DFT results

| Crystal | Space group | Case | Theory | Remark | Electron work function [eV] | expt. |
|---|---|---|---|---|---|---|
| Pt2Te(0001) surface | P6_3/mmc | 17.4 Å film | rVV10 | - | 5.2 | - |
| CaY3 | - | (0001)-oriented film, about 11 Å thick ({0001} on the underlying hexagonal axes), with La for the outermost Ca | LDA | - | 3.6 | - |
| Y2C(11-20) surface | P-3m1 | 8.9 Å film | MS-B86bl | - | 2.7 | Y2C (R-3m): work function = 2.9 eV (polycrystal, photoelectron spectroscopy) |
| CoPtCuAl5(1 1 0) surface | P4mm | 8.0 Å film | PBEsol | - | 4.7 | - |
| Ge2Te3 | R-3m | sheet, 2 layers | r²SCAN+rVV10 | - | 5.0 | - |
| Ti2NbIn(1 1 0) surface | Fm-3m | 4.6 Å film | PBEsol | - | 4.4 | - |
| SrCuNiP2(1 0 0) surface | I-4m2 | 8.0 Å film | PBEsol | - | 3.5 | - |
| TiPd5Cu2(1 0 0) surface | I4/mmm | 3.9 Å film | PBEsol | - | 4.9 | - |
| Mg2YIn3(1 0 0) surface | Cmmm | 6.8 Å film | PBEsol | - | 3.7 | - |
| ordered InAs0.5Sb0.5(1 0 0) surface | P4/nmm | 5.7 Å film | mBEEF | - | 4.6 | - |
| Pd3Au(1 0 0) surface | I4/mmm | 3.9 Å film | r2SCAN | - | 5.2 | - |
| tetragonal U3Si(1 0 1) surface | - | 4.8 Å film | r2SCAN | - | 3.6 | - |
| SnSi6C | Cm | (010) surface, 9.1 Å film | TM | - | 4.7 | - |
| TiNb3CN3(11-20) surface | R3m | 4.6 Å film | HSE03 | - | 3.7 | - |
| CaY2Ru | - | (110)-oriented film, about 10 Å thick (on the ordered crystal's own axes) | LDA | - | 3.3 | - |
| Tl2HgSiSe4(0 0 1) surface | I-42m | 13.4 Å film | WC | - | 5.4 | - |
| Pd5Cu4 | I4/mmm | (110) surface, 11.4 Å film | PBEsol | - | 5.1 | - |
| Co2AuCu3Sn6(11-20) surface | P312 | 10.6 Å film | rMS-RPBEl | - | 4.2 | - |
| SrAuCuGe2(1 0 0) surface | I-4m2 | 10.9 Å film | HSEsol | - | 4.0 | - |
| ScHfGe4(0 1 0) surface | Amm2 | 3.8 Å film | HSE06 | doubtful | 4.5 | - |
| Pd8Cu(1 1 0) surface | I4/mmm | 5.8 Å film | r²SCAN+SOC | - | 5.1 | - |
| NiAg2Cu4(1 0 0) surface | I4mm | 4.1 Å film | PBEsol | doubtful: the cells may differ in a second way, such as a distortion that only some of them made, so their differences needn't come from the stated change | 4.4 | - |
| Mg5Ag4Cu(1 0 1) surface | P4/mmm | 12.6 Å film | r2SCAN | - | 3.7 | - |
| Ta4NiP(1 0 1) surface | P4/mcc | 3.8 Å film | HSE06 | - | 4.0 | - |
| Pt2Ni3(1 1 0) surface | I4/mmm | 3.8 Å film | r²SCAN+rVV10 | - | 5.4 | - |
| Ba2SrAu6 | P6/mmm | (10-10) surface, 14.3 Å film | HSE06 | - | 3.1 | - |
| rock salt YSe(0 0 1) surface | Fm-3m | 8.5 Å film | r2SCAN | doubtful | 2.4 | - |
| BaSi2(10-11) surface | P6/mmm | 11.6 Å film | r2SCAN | - | 3.0 | - |
| Y5AuSe4 | I4/m | (100) surface, 4.5 Å film | PBEsol | - | 2.9 | - |
| Y4Au3Zn(1 1 0) surface | P4/mmm | 12.6 Å film | r2SCAN | - | 3.4 | - |
| Rh3NiB2(1 0 0) surface | C2/m | 16.4 Å film | r2SCAN | - | 4.8 | - |
| CrMnIrSi(1 1 0) surface | F-43m | 4.1 Å film | HSE06 | - | 4.3 | - |